formula  space group  measured  functional  remark  net magnetic moment μ [μ_B/atom]
monoclinic AgCu7Ga8O16  C2/m  -  r2SCANh  -  0.00
trigonal Ti3MoGa2  P-3m1  -  DFT (PBEsol)  -  0.00
hexagonal Ta16SnC8As7  P-6m2  -  DFT (r2SCAN)  -  0.00
orthorhombic lithium thioindate  -  -  DFT (r2SCAN)  -  0.00
orthorhombic CdZn2Te3  Imm2  -  DFT (r2SCAN)  -  0.00
orthorhombic CaRhIn  Pnma  -  r2SCAN+rVV10  -  0.00
tetragonal zinc cyanamide (ZnCN2)  I-42d  -  DFT (r2SCAN)  -  0.00
Ca16CrSi7O32  P1  -  DFT (r2SCAN)  the magnetic order is undecided  0.04
monoclinic InNb3O9  C2/c  -  DFT (r2SCAN)  -  0.00
LaZrTa3O11  C2  -  r2SCAN+rVV10  -  0.00
cubic Na3GeTaSi3O12  Ia-3  -  hybrid DFT (HSE06)  -  0.00
Y15TiO16(O2)8  Cm  -  DFT (r2SCAN)  the magnetic order is undecided  0.02
tetragonal Ca47MnSn16O16  I4/mmm  -  DFT (r2SCAN)  the magnetic order is undecided  0.06
Fe2Ni3  C2/m  Fe0.4Ni0.6 (alloy, Fm-3m): saturation moment per atom = 1.5 μB (magnetisation)  DFT (r2SCAN)  -  1.59
rhombohedral ThZrC2  R-3m  -  DFT (r2SCAN)  -  0.00
Ga2GeSe  I-42d  -  DFT (r2SCAN)  -  0.00
CdI2-type titanium ditelluride  -  -  vdW-DF3-opt2  -  0.00
Fe5B2  C2/c  -  DFT (r2SCAN)  -  1.66
ZnCo2S4  Fd-3m  -  DFT (r2SCAN)  -  0.00
Sr2Pb3O8  C2/m  -  hybrid DFT (HSE06)  -  0.00
orthorhombic Pd3Cu13  Amm2  -  DFT (r2SCAN)  -  0.00
perovskite neodymium manganite  -  -  hybrid DFT (HSE06)  4f moments left out  0.00
monoclinic sodium hafnate (Na2HfO3)  C2/m  -  DFT (r2SCAN)  -  0.00
RhIr2  Immm  -  DFT (r2SCAN)  -  0.00